SnGeS3 (P2_1/c, no. 14) | vdW-DF2 | volume: 28.5 Å³ per atom [experimental value: volume = 24.47 Å³/atom (diffraction)]
Nb3LiO8 (P2_1/c, no. 14) | BLYP | volume: 12.3 Å³ per atom [experimental value: volume = 11.40 Å³/atom (diffraction)]
K2Hg3Sn2S8 (Aea2) | r2SCAN+D3 | volume: 27.2 Å³ per atom [experimental value: volume = 27.20 Å³/atom (293 K, diffraction)]
C15 Mo2Hf | PBE | volume: 18.1 Å³ per atom [experimental value: volume = 17.93 Å³/atom (diffraction)]
RhAs3 (Im-3, no. 204) | PBE0 | volume: 18.9 Å³ per atom [experimental value: volume = 18.86 Å³/atom (diffraction)]
AgHf (P4/nmm, no. 129) | rev-vdW-DF2 | volume: 19.2 Å³ per atom
Y3Ga5O12 (Ia-3d) | r²SCAN | volume: 11.6 Å³ per atom [experimental value: volume = 11.55 Å³/atom (diffraction)]
Be12Ti (I4/mmm, no. 139) | rVV10 | volume: 8.5 Å³ per atom
BaB6 (Pm-3m, no. 221) | HSE06+D3 | volume: 10.7 Å³ per atom [experimental value: volume = 11.11 Å³/atom (diffraction)]
tetragonal TlS (I4/mcm) | PBE+D3 | volume: 25.9 Å³ per atom [experimental value: volume = 25.76 Å³/atom (diffraction)]
NbTbBa2O6 (I4/m, no. 87) | PBE | volume: 15.5 Å³ per atom [experimental value: volume = 15.19 Å³/atom (diffraction)]
wolframite WNiO4 | PBE | volume: 10.9 Å³ per atom [experimental value: volume = 10.65 Å³/atom (diffraction)]
MgTe2O5 (Pbcn, no. 60) | HSE06 | volume: 14.6 Å³ per atom [experimental value: volume = 14.44 Å³/atom (295 K, diffraction)]
GaAs | RPBE | volume: 24.4 Å³ per atom [experimental value: volume = 22.59 Å³/atom (diffraction)]
C15 Fe2Y (Fd-3m, no. 227) | revTPSS | volume: 15.5 Å³ per atom
rocksalt NbC (Fm-3m, no. 225) | revPBE | volume: 11.4 Å³ per atom [experimental value: volume = 11.16 Å³/atom (diffraction)]
sulvanite-type NbCu3S4 | r2SCAN+D4 | volume: 20.2 Å³ per atom [experimental value: volume = 20.80 Å³/atom (294 K, diffraction)]
Cu2Sc (I4/mmm, no. 139) | vdW-DF-cx | volume: 14.7 Å³ per atom
L12 Pd3Lu | PBE+D3 | volume: 16.4 Å³ per atom [experimental value: volume = 16.43 Å³/atom (diffraction)]
aluminate sodalite WAl6Ca4O16 (I-43m, no. 217) | optB86b-vdW | volume: 15.3 Å³ per atom [experimental value: volume = 14.85 Å³/atom (diffraction)]
V2FeO4 (Fd-3m, no. 227) | BEEF-vdW | volume: 10.8 Å³ per atom [experimental value: volume = 10.79 Å³/atom (diffraction)]
chalcopyrite GaAgSe2 | r2SCAN+D3 | volume: 24.4 Å³ per atom [experimental value: volume = 24.26 Å³/atom (diffraction)]
hexagonal CuSe | r²SCAN | volume: 19.9 Å³ per atom [experimental value: volume = 19.31 Å³/atom (diffraction)]
spinel Fe2MnO4 | RPBE | volume: 11.2 Å³ per atom [experimental value: volume = 10.96 Å³/atom (diffraction)]